Computed values

tetragonal FeNi3 (P4/mmm, No. 123) by BEEF-vdW => net spin moment 1.11 μB per atom [experimental value: FeNi3 (Cu3Au type, Pm-3m): saturation moment per atom 1.2 μB (0 K, ordered state)]
monoclinic Al2CuTi3 (P2/m, No. 10), Co on the Cu site, 1 in 4 by DFT (r2SCAN) => near-Fermi-level density of states (DOS, window half-width ≈ 0.4 eV) 0.917 states/eV per atom
orthorhombic LaSO (Cmce, No. 64), Cl on the S site, 12.5% Cl by hybrid DFT (HSE06) (remark: doubtful: a missing or small moment may come from starting with too little spin, or none) => computed width of the largest electronic gap close to EF 1.714 eV, computed gap between the highest occupied and lowest unoccupied levels 0.000 eV, total spin magnetic moment of the cell 0.000 Bohr magnetons, maximum atom-resolved spin moment 0.000 Bohr magnetons [experimental value: undoped LaSO (Cmce): band gap 2.56 eV (powder, diffuse reflectance)]
MgCdS2 (Cm), (010) surface, 4.1 Å film by DFT (r2SCAN) => ionization potential 6.65 eV
trigonal Pd2Si (palladium silicide) (P31m, No. 157), Fe on the Pd site (11-fold site), 1 in 18 by MACE-MPA-0 (machine-learned potential) => ΔE_sub 1.39 eV
melilite-type FeBa2Ge2O7, Al on the Ge site, 1 in 8 by DFT (PBEsol) => total spin magnetic moment of the cell 17 Bohr magnetons, maximum atom-resolved spin moment 3.413 Bohr magnetons
tetragonal Cu4Pt5Co (P4/mmm, No. 123) by MACE-MPA-0 (machine-learned potential) => elastic tensor component C44 98.12 GPa, Poisson's ratio νH in the Hill approximation 0.328, longitudinal sound velocity vl (polycrystalline) 4.275 km s⁻¹, aggregate shear-wave velocity VS 2.164 km s⁻¹, Debye temperature ΘD from the average sound velocity 301.3 K
monoclinic Pt10GeSi4 (C2/m, No. 12), (100)-oriented surface, 10.2 Å film by DFT (PBEsol) => surface energy γ 1.69 J/m2
trigonal In2AgAuNi (P3m1, No. 156), (11-20)-oriented surface, 8.8 Å film by DFT (r2SCAN) => work function φ 4.42 eV
altaite (lead telluride), Gd on the Pb site, 1 in 16 by DFT (r2SCAN) (remark: doubtful) => ΔE_sub -2.07 eV
Ga3AlP3Sb (P3m1), Ni substituting for Ga (site 2 of 6), 1 in 18 by DFT-LDA (remark: doubtful) => total spin magnetic moment of the cell 0.992 Bohr magnetons
tetragonal Ga2CuPd3 (P4/mmm, No. 123), (110)-oriented surface, 4.4 Å film by DFT-LDA (remark: doubtful) => work function φ 4.93 eV